DFT results

HfMo2ReS8 [P3m1, no. 156], cell parameters taken from TiMo2ReS8 by PBE+D3(BJ) → average nearest-neighbor distance 2.420 Å, mean Hf-site bond distance (CN = 6) 2.482 Å
SrAsNO2 [P4/mmm] by PBEsol → E_form -1.24 eV/atom
Bi2CaMg2 [P-3m1, no. 164], biaxially strained by -0.5% in the (0001) plane by PBEsol → relative change in the (0001) interplanar spacing 0.332 %
Ga4SSe2Te [P3m1, no. 156], biaxially strained by -1.5% in the (0001) plane by HSE06 → calculated direct gap Eg,dir 1.352 eV
FeP2S6V [C2, no. 5] by HSE06 → maximum local spin moment 3.460 Bohr magnetons
S2W [P63/mmc, no. 194] by PBE+D3(BJ) → Hill shear modulus 49.59 GPa, Young's modulus (Voigt–Reuss–Hill average) 119.0 GPa, elastic constant C11 253.8 GPa, elastic constant C12 53.34 GPa, elastic constant C13 10.94 GPa [experiment: S2W (P63/mmc): Young's modulus 302.4 GPa (monolayer)]
ordered Ge0.3Si0.7 [Cm, no. 8], sheared by +3% between the [001] and [010] axes by LDA → E_strain 3.139 meV per atom, shear stress 1.645 GPa
MoS4Sn [P-6m2, no. 187], biaxially strained by +2% in the (0001) plane by PET-OMat-S+D3(BJ) (machine-learned potential) → frequency of the lowest Γ-point optical mode (negative values denote imaginary frequencies) -35.22 cm⁻¹
ordered W0.75Mo0.25O3 [Pmm2, no. 25], biaxially strained by +0.75% in the (001) plane by PBE → distance from W to its farthest first-shell neighbor 1.924 Å, relative change in the (001) interplanar spacing -0.782 %
LaO6SbSc2 [R32, no. 155], pressure: 16 GPa by mBJ → orientationally averaged effective hole mass (harmonic average) 1.093 m0
AlNbO7Sr3 [I4mm, no. 107] by PBE+rVV10L (remark: doubtful: it includes the strain energy of another functional's geometry) → E_form -2.94 eV/atom
BaBiS2F [P4/nmm] by rev-vdW-DF2 (remark: doubtful; without LO-TO splitting) → highest-frequency Γ mode without LO–TO splitting 351 cm⁻¹
CuAu-ordered GaAlAs2 [P-4m2] by r²SCAN → atomic volume 22.8 Å³ per atom
Al2CoCu [R3m, no. 160] by MACE-MPA-0 (machine-learned potential) → frequency of the lowest Γ-point optical mode (negative values denote imaginary frequencies) 94.14 cm⁻¹
Hf2O9Sr3Ti [P-3m1, no. 164] by revPBE → atomic volume 13.8 Å³ per atom
AlPS2Te2 [C2, no. 5], biaxially strained by +3% in the (001) plane by PBE+D3(BJ) → frequency of the lowest Γ-point optical mode (negative values denote imaginary frequencies) 44.22 cm⁻¹
MoS8V2W [P-6m2, no. 187], biaxially strained by +0.75% in the (0001) plane by rev-vdW-DF2 → net magnetization 0.12 μB per atom
MoPtTe4 [P-3m1, no. 164] by r²SCAN (remark: doubtful: it includes the strain energy of another functional's geometry) → E_form -0.21 eV/atom
HfMoS4 [P-4m2, no. 115] by PET-OMat-S (machine-learned potential) (remark: without LO-TO splitting) → highest-frequency Γ mode without LO–TO splitting 370 cm⁻¹
matlockite-type BrFPb by SevenNet-0 (machine-learned potential) → atomic volume 23.8 Å³ per atom [experiment: volume 22.10 Å³/atom (diffraction)]
OPb, isolated sheet, biaxial strain ε∥ = +1% by PBE → E_strain 0.907 meV per atom, average in-plane stress (tensile positive) 0.502 N/m
O3Pb2Zn [Immm, no. 71] by WC → calculated direct gap Eg,dir 0.764 eV
C4NbTa2V [Pmm2, no. 25], -0.75% uniaxial strain parallel to [100] by r2SCAN+rVV10 → E_strain 1.027 meV per atom, uniaxial stress (tension positive) -3.820 GPa
NbAsO5 [Cc] by SevenNet-l3i5 (machine-learned potential) → atomic volume 12.6 Å³ per atom
RuNiSi4 [R-3m] by vdW-DF-cx → density of states N(E) averaged over approximately EF ± 0.2 eV 0.347 states/eV per atom
Fe2Ni [I4/mmm, no. 139], biaxially strained by +0.8% in the (001) plane by MACE-MPA-0 (machine-learned potential) → atomic volume 11.7 Å³ per atom
SnGe2 [P3m1] by PBE → atomic volume 28.0 Å³ per atom
Ag3AsS3 [R3c] by LDA → effective mass of electrons 0.45 m0
ordered Ga0.5Al0.5P [P-4m2, no. 115], biaxially strained by -1% in the (001) plane by PBE → effective mass of electrons 0.50 m0
CdIn2Se2Te2 [C2, no. 5], +3% uniaxial strain parallel to [100] by LDA → orientationally averaged effective hole mass (harmonic average) 0.156 m0, E_strain 4.368 meV per atom, uniaxial stress (tension positive) 1.508 GPa
Co3Ge2 [P-6m2], -0.75% uniaxial strain along [0001] by PBEsol → density of states N(E) averaged over approximately EF ± 0.2 eV 0.927 states/eV per atom, spin polarization near EF -30.23 %, maximum local spin moment 0.809 Bohr magnetons, E_strain 0.740 meV per atom, uniaxial stress (tension positive) -2.532 GPa
Zr2NbN3 [P-6] by LAK → calculated energy band gap 0.00 eV